DFT results

| formula | symmetry | case | method | remark | computed E_g (direct) [eV] | measured |
|---|---|---|---|---|---|---|
| LaNbO4 | Cmmm | 1.5 GPa | HSE06@PBE | - | 4.578 | LaNbO4 (monoclinic fergusonite, C2/c) at ambient pressure: band gap = 4.35 eV (powder, UV-vis diffuse reflectance) |
| Bi2Te3 | R-3m | - | GW (G0W0@PBEsol) | - | 0.452 | smallest direct gap = 0.18 eV |
| O4SnTi | Cmmm | - | DFT-PBE | - | 1.608 | - |
| AlAs6Ga5 | P31m | - | HSE06@PBE | - | 1.357 | - |
| GeHfO7Y2 | Cm | - | DFT-HSE06 | - | 6.064 | - |
| CO8Si3 | Fmm2 | - | DFT-PBE | - | 5.362 | - |
| anatase-type ZrO2 | I41/amd | on the lattice of SnO2 | HSEsol | - | 5.706 | unstrained ZrO2 (monoclinic, P21/c): smallest direct gap = 5.3 eV (electron energy loss spectroscopy) |
| Ga3InTe4 | P3m1 | - | HSEsol | doubtful: the step to a band edge, which was taken from another method's bands, may not hold here | 0.881 | - |
| AlIn4P2Sb3 | Imm2 | (001) in-plane biaxial strain of -0.5% | DFT (LDA) | doubtful: the gap is so narrow that the bands may be crossed or inverted | 0.024 | - |
| GaIn2N4Sc | Cm | 7.5 GPa | GLLB-SC | - | 2.305 | - |
| wurtzite SZn | - | under uniaxial strain of +1.5% in the [0001] direction | HSE06@PBE | - | 3.357 | unstrained SZn (2H, P63mc): band gap = 3.91 eV (2 K, gap at Gamma) |
| C8Si7Sn | P3m1 | - | DFT-PBE | - | 2.658 | - |
| SSeSn2 | R-3m | - | HSE06@PBE | doubtful: the gap is so narrow that the bands may be crossed or inverted | 0.065 | - |
| ZnO | P42/mnm | - | DFT (LDA) | - | 0.769 | ZnO (P63mc): band gap = 3.35 eV (300 K) |
| Ba4Nb2O9 | P6_3/m | (0001) in-plane biaxial strain of +0.8% | DFT (LDA) | - | 3.562 | - |
| NaCl-type BaSe | - | - | r2SCAN+D3(BJ) | - | 2.529 | smallest direct gap = 3.66 eV (NaCl structure, 2 K, at X) |
| H4Na2Pt | I4/mmm | (100) in-plane biaxial strain of +3% | GLLB-SC | - | 5.311 | - |
| hexagonal CdSe | - | - | DFT-PBEsol | - | 0.530 | band gap = 1.74 eV (hexagonal) |
| GeHf2O8Si | I-4 | - | DFT-PBEsol | - | 4.651 | - |
| HfO8Ti3 | C222 | +3% biaxial strain parallel to (100), zero out-of-plane strain | DFT-PBEsol | - | 2.234 | - |
| Ba3Nb2O9Sn | P-3m1 | [11-20]–[1-100] shear strain: +2.25% | DFT-PBEsol | - | 1.071 | - |
| cubic perovskite CsF3Zn | - | - | LDA+U | - | 4.257 | - |
| LiCH3O3 | Pna21 | - | HSE06@PBE | - | 7.347 | - |
| O8Si2TiZr | I-4m2 | keeping the HfZrSi2O8 lattice | DFT (LDA) | - | 2.266 | - |